Simulation summary

Within r²SCAN, NaLiTeSe in P3m1 (superlattice with a 2 + 2 repeat) is found to have a volume of 26.0 Å³/atom.
CoPdSbAs in Pmm2 was studied in r²SCAN, where its volume equals 17.0 Å³/atom.
Within PET-MAD-S 1.6 (machine-learned potential), Hf3ZrSi2N2 in Pm is found to have a volume of 14.9 Å³/atom.
Within GFN1-xTB (tight binding), WZ AlAs is found to have a volume of 21.7 Å³/atom. Experiment gives AlAs (F-43m) a volume of 22.67 Å³/atom (diffraction).
BaFCl in P4/nmm was studied in PBEsol, where its volume equals 22.5 Å³/atom. Measurements on it find a volume of 23.56 Å³/atom (diffraction).
CoNiPtCu3 in P3m1 (superlattice with a 2 + 2 repeat) was studied in PBEsol, where its volume equals 11.9 Å³/atom.
Within PBEsol, ZrVRe in Imma is found to have a volume of 16.5 Å³/atom.
Within PET-OMAD-S (machine-learned potential), GaAs in R-3m is found to have a volume of 23.0 Å³/atom. Experiment gives GaAs (F-43m) a volume of 22.59 Å³/atom (diffraction).
LuAuSn in P63mc was studied in rev-vdW-DF2, where its volume equals 22.6 Å³/atom. Measurements on LuAuSn (F-43m) find a volume of 23.58 Å³/atom (diffraction).
Ta3Ti3BSi2 in P-62m (superlattice with a 1 + 1 repeat) was studied in PET-OMAD-S (machine-learned potential), where its volume equals 14.8 Å³/atom.
Pb3CdSe2S2 in R-3m (4 + 4 superlattice) was studied in PET-OMat-S (machine-learned potential), where its volume equals 26.8 Å³/atom.
NbW in P4/nmm (2 + 2 superlattice) was studied in r2SCAN+D3(BJ)-ATM, where its volume equals 16.7 Å³/atom.
Within PBEsol, BaO2 in Cmcm is found to have a volume of 20.6 Å³/atom. In the lab, BaO2 (I4/mmm) shows a volume of 16.52 Å³/atom (diffraction).
InAlAsP in Pmm2 was studied in PBEsol, where its volume equals 24.0 Å³/atom.
cassiterite (SnO2) was studied in LDA, where its volume equals 11.7 Å³/atom. As measured, it has a volume of 11.91 Å³/atom (diffraction).
SnSi2GeO8 in P-4m2 (1 + 1 superlattice) was studied in LDA, where its volume equals 20.5 Å³/atom.